How well do first-principles methods describe Ca2V(PO4)(P2O7) (P21/c)?

Volume. Calculations give 11.77 Å³/atom with r2SCAN+U. In the lab it is 11.74 Å³/atom (296 K, diffraction).